We ran MACE-MPA-0 (machine-learned potential) on rhombohedral PtAuAg2 (space group R-3m, #166) and found that its atomic volume is 17 A^3/atom. When hexagonal TaPd3 (space group P63/mmc, #194) is calculated with EAM (force field), the atomic volume is 16 A^3/atom. Experiment gives TaPd3 (I4/mmm) a volume of 15.01 Å³/atom (diffraction). When SrZnGa3 (space group Fmm2) is calculated with PBEsol, the atomic volume is 20 A^3/atom. We ran PET-OMat-S (machine-learned potential) on monoclinic NaHgSe (space group C2/m, #12) and found that its atomic volume is 31 A^3/atom. When orthorhombic ZnGeAs2 (zinc germanium arsenide) (space group Ama2, #40) is calculated with PBEsol, the atomic volume is 23 A^3/atom. Experimentally, ZnGeAs2 (I-42d) has a volume of 22.40 Å³/atom (diffraction). We ran MACE-MPA-0 (machine-learned potential) on monoclinic W2Ni3IrCo2 (space group Pm, #6) and found that its atomic volume is 12 A^3/atom. We ran PET-MAD-S 1.6+D3(BJ) (machine-learned potential) on rhombohedral ordered Mg0.5Cd0.5S0.5Te0.5 (space group R3m, #160) and found that its atomic volume is 28 A^3/atom. We ran PBEsol on Al5S8 (space group F-43m) and found that its atomic volume is 18 A^3/atom. We ran SevenNet-0 (machine-learned potential) on CeIr2Sn2 (space group P4/nmm) and found that its atomic volume is 22 A^3/atom. In the lab, CeIr2Sn2 (P4/nmm) shows a volume of 20.33 Å³/atom (diffraction). When VMoRu (space group P4/nmm) is calculated with PET-OMat-S (machine-learned potential), the atomic volume is 14 A^3/atom. We ran HSE06+D3(BJ) on monoclinic Te4AsP3S2 (space group Cm, #8) and found that its atomic volume is 23 A^3/atom. We ran r2SCAN on monoclinic ordered InCl0.6I0.4 (space group C2/m, #12) and found that its atomic volume is 36 A^3/atom.